Computed values

formula	symmetry	system	functional	remark	result	experiment
PbSiBi2	R3m	at 2 GPa	PBE+SOC	doubtful	D(E) averaged from about 0.2 eV below to about 0.2 eV above E_F 0.626 states/eV per atom; average band velocity magnitude at E_F 7.846 10⁵ m/s	-
CdI2-type HfS2	-	-1% uniaxial strain along [1-100]	PBE+D3(BJ)	-	static k value 30.7	unstrained HfS2 (CdI2 type, P-3m1): static permittivity 23.1 (in the basal plane, 298 K, from oscillator fit to reflectance, infrared reflectance)
MnZnSe2	C2/m	+2% biaxial strain in the (001) plane	PBEsol+U	-	magnetization M 0.00 Bohr magnetons per atom	-
MoCu5	R-3c	-	DFT-LDA	-	D(E) averaged from about 0.4 eV below to about 0.4 eV above E_F 0.757 states/eV per atom	-
Ti5Ge3	P63/mcm	-	GGA-PBEsol	-	formation energy -0.77 eV atom⁻¹	formation enthalpy -558 kJ/mol (give or take 0.052, by the third law with an estimated entropy, at 298 K, by Knudsen effusion mass spectrometry)
InBN2	P-6m2	-	rev-vdW-DF2	-	D(E) averaged from about 0.2 eV below to about 0.2 eV above E_F 0.125 states/eV per atom	-
MgCdZn2O4	Amm2	+1.6% uniaxial strain along [010], other dimensions held	GGA-PBEsol	-	lowest zone-center optical phonon frequency (negative if imaginary) 50.62 cm-1	-
ZrS2	-	sheet, on the lattice of ZrSe2	HSE06 hybrid DFT	-	EA 4.85 eV	-
Mg2SnGeO4	Cm	-2% uniaxial strain along [100]	rev-vdW-DF2	-	cell length a 4.295 Å; b-axis lattice constant 4.343 Å; unit-cell parameter c 11.06 Å; D_calc 4.893 g/cc; average nearest-neighbour interatomic distance 2.059 Å; shortest center-to-vertex distance in the Ge coordination polyhedron 1.924 Å	-
MgZnH2F2	Cmmm	-	GGA-PBEsol	-	formation energy -1.47 eV atom⁻¹	-
Bi2Se	P-3m1	+2.4% biaxial strain in the (10-10) plane	DFT-LDA	-	D(E) averaged from about 0.4 eV below to about 0.4 eV above E_F 0.428 states/eV per atom	-
rutile TiO2	P42/mnm	-	GFN1-xTB (tight binding)	-	B_0 146 GPa	bulk modulus 215 GPa (rutile)
Mg3CdSe2Te2	Pmmm	-	PET-OMat-S (machine-learned potential)	-	lowest zone-center optical phonon frequency (negative if imaginary) -30.64 cm-1	-
ErHF	F-43m	at 12 GPa	GGA-PBE	-	cell length a 5.262 Å; D_calc 8.537 g/cc; average nearest-neighbour interatomic distance 2.279 Å; ⟨d⟩ from the Er site to its 8 NNs 2.279 Å	-
GeSiCSn	P3m1	-	WC	-	D(E) averaged from about 0.4 eV below to about 0.4 eV above E_F 0.169 states/eV per atom	-
InSc3SeTe5	-	sheet	GGA-PBEsol	-	average nearest-neighbour interatomic distance 2.832 Å; vertical height h between the lowest and highest atoms 7.470 Å; cell length a 3.800 Å; b-axis lattice constant 13.80 Å; ⟨d⟩ from the In site to its 7 NNs 3.158 Å	-
B4PSb3	Cm	-	PET-OMAD-S (machine-learned potential)	-	volume per atom 16.1 Å³/atom	-
BaSrIn6	Fm-3m	-	r2SCAN meta-GGA	-	calculated E_gap 0.00 eV	-
KLaTi2O6	Fm-3m	-	SevenNet-l3i5 (machine-learned potential)	-	VRH shear modulus G 96.60 GPa; Young's modulus E in the Hill approximation 244.0 GPa; c11 306.0 GPa; c12 104.1 GPa; c44 93.82 GPa; Hill-averaged Poisson ratio 0.263	-
NbN	P63mc	-	GGA-PBE	-	D(E) averaged from about 0.2 eV below to about 0.2 eV above E_F 0.297 states/eV per atom; average band velocity magnitude at E_F 3.195 10⁵ m/s	-
V6Ag3O13	C2/m	-	r2SCAN meta-GGA	-	maximum spin magnetic moment on a single atom 1.520 Bohr magnetons	-
LiBiHf2O6	P4/mmm	-	DFT-LDA	-	calculated E_gap 1.83 eV	-
Li2VNbO6	R-3	-	SevenNet-l3i5 (machine-learned potential)	-	c44 89.32 GPa; Hill-averaged Poisson ratio 0.262; polycrystalline longitudinal sound velocity 7.697 km s⁻¹; polycrystalline transverse sound velocity 4.372 km s⁻¹; θ_D from elastic constants 664.6 K	-
Hf3V2Se6Te4	P3m1	-	vdW-DF	-	magnetization M 0.15 Bohr magnetons per atom	-
BaCoSnTe4	I-4	-	GGA-PBEsol	-	maximum spin magnetic moment on a single atom 2.026 Bohr magnetons	-
AuLi7O4	R-3m	-	MACE-MPA-0 (machine-learned potential)	-	lowest zone-center optical phonon frequency (negative if imaginary) -116.2 cm-1	-
MgMnAs2	R3m	-	GGA-PBE	-	D(E) averaged from about 0.2 eV below to about 0.2 eV above E_F 0.345 states/eV per atom; average band velocity magnitude at E_F 4.484 10⁵ m/s; spin polarization around the Fermi energy 98.77 %; maximum spin magnetic moment on a single atom 3.181 Bohr magnetons	-
Cu2InAlSe4	I-4	+3% uniaxial strain along [100]	GGA-PBEsol	-	unit-cell parameter c 11.19 Å; D_calc 5.315 g/cc; average nearest-neighbour interatomic distance 2.429 Å; shortest center-to-vertex distance in the Se coordination polyhedron 2.396 Å; d_max from Se to its first coordination shell 2.611 Å; strain averaged over the two transverse directions -1.145 %	-
HfZrTiN3	C2/m	-	MACE-MPA-0 (machine-learned potential)	-	volume per atom 11.2 Å³/atom	-
AgAu2Sb	R-3m	at 4.5 GPa	GGA-PBEsol	-	volume per atom 18.4 Å³/atom	-
rock-salt HfN	Fm-3m	-	GGA-PBEsol	-	formation energy -1.95 eV atom⁻¹	formation enthalpy -88.2 kcal/mol, or -1.91 eV/atom (B1, 298 K)
CuBiOTe	P4/nmm	-1% biaxial strain in the (001) plane	GGA-PBE	-	strain perpendicular to the (001) plane 1.080 %	-